First-principles data

MgZn2O3 [P3m1, #156], N_{O} (next to 3 Mg and 1 Zn), 8.33% N doping
functional: DFT-r2SCAN
lattice parameter along the a axis: 3.229 Å
c lattice constant: 7.938 Å
⟨dNN⟩ (dopant site, 4-fold coordination): 2.002 Å
volume change per atom: 0.891 %

Ta2NbN3 [P-6m2, #187], neutral v_{N} (next to 3 Nb and 3 Ta), 24-atom host supercell, chemical potentials taken from the elemental phases
functional: SevenNet-0 (machine-learned potential)
defect formation energy: 3.42 eV

GeSi3O8 [P-4], Ga substituting for Si (site 2 of 2), 1 in 6
functional: HSE06@PBE
calculated largest gap near EF: 4.476 eV
calculated occupied-unoccupied gap: 1.771 eV
total spin magnetic moment of the cell: 1 μB
maximum local spin moment: 0.262 μB

MoSeTe [C2/m, #12], nanosheet, 1 monolayer
functional: DFT (LDA)
calculated minimum direct band gap: 1.223 eV

LiBeAs [P4/nmm, #129], Sn_{As}, 1-in-8 replacement
functional: mBJ
calculated largest gap near EF: 0.859 eV
calculated occupied-unoccupied gap: 0.000 eV

Al2Cu [Cmcm]
functional: DFT-PBEsol
lattice parameter along the a axis: 3.763 Å
length of lattice vector b: 11.66 Å
c lattice constant: 3.896 Å

Cd2SnO4, (010)-cut slab, roughly 10 Å in thickness, outermost Cd sites occupied by Ge
functional: PBEsol+U
VBM depth below vacuum: 6.04 eV

hexagonal GeO2(0001) surface, 5.7 Å thick layer
functional: PBE+D3(BJ)
surface energy per unit area: 1.73 J m⁻²

1T-PtSe2
functional: DFT-PBEsol
remark: doubtful: it includes the strain energy of another functional's geometry
ΔEf: -0.41 eV/atom

Lu2Si3N4O3 [P-421m]
functional: DFT-r2SCAN
ΔEf: -2.29 eV/atom

GeS, nanosheet
functional: DFT (LDA)
highest Γ-point phonon frequency of the simulation cell: 333.9 cm⁻¹

B3N2P [P3m1, #156], O_{N} (site 1 of 2), 25% O doping
functional: DFT-PBEsol
DOS near EF (about ±0.4 eV): 0.074 states/eV per atom

Hg2AsI [R3m, #160]
functional: DFT-PBEsol
DOS near EF (about ±0.4 eV): 0.111 states/eV per atom

TiSnS4(110) surface [Imma, #74], 10.2 Å thick layer
functional: DFT-HSE06
calculated band gap: 1.68 eV

Sb2Se3 [Pnma], sheet, 2 layers
functional: DFT (LDA)
CBM depth below vacuum: 4.56 eV
experiment: Sb2Se3 (Pnma): electron affinity = 4.15 eV

Ge2SSe [Pmn21], As substituting for S, 12.5% As
functional: rev-vdW-DF2
calculated largest gap near EF: 0.786 eV
calculated occupied-unoccupied gap: 0.000 eV
experiment: undoped Ge2SSe (alloy, Pnma): band gap = 1.38 eV (polarised absorption and photoreflectance)

ThAgPO [P4/nmm, #129]
functional: AM05
DOS near EF (about ±0.4 eV): 0.034 states/eV per atom

Tl2O, N substituting for O in a sheet, 11.1% N
functional: DFT-r2SCAN
VBM depth below vacuum: 4.74 eV

H2CdO2, neutral v_{O} in a sheet, periodic cell with 35 atoms
functional: PBE+D3(BJ)
remark: doubtful
CBM depth below vacuum: 1.27 eV

ordered Mg0.5Zn0.5O [Cm, #8], La_{Mg}, 25% lanthanum-substituted, -2% equibiaxial strain in (10-10) ∥ cubic {211}
functional: PBE+D3
calculated largest gap near EF: 1.242 eV
calculated occupied-unoccupied gap: 0.000 eV
experiment: Mg0.5Zn0.5O (alloy): band gap = 4.5 eV (film)

TiMoN [I41md], (110) surface, 4.4 Å film
functional: DFT-PBE
DOS near EF (about ±0.2 eV): 1.007 states/eV per atom

LaZn5 [P6/mmm, #191]
functional: DFT-PBEsol
ΔEf: -0.31 eV/atom
experiment: formation enthalpy = -188.4 kJ/mol (powder, 298 K, solution calorimetry in liquid tin)

rutile-type IrO2
functional: SCAN
DOS near EF (about ±0.4 eV): 0.459 states/eV per atom

WTiO4(001) surface [P2/c, #13], 7.3 Å thick layer
functional: DFT-PBE
nearest-neighbor distance averaged over all atoms: 1.901 Å
slab thickness between the outermost nuclei: 6.644 Å
min. internuclear distance: 1.794 Å